First-principles data

Ba<sub>5</sub>P<sub>4</sub> (Cmce, orthorhombic) was studied in r2SCAN+rVV10, where its average volume per atom equals 32.3 Å3/atom. Experiment gives Ba5P4 (Pnma) a volume of 32.10 Å³/atom (diffraction).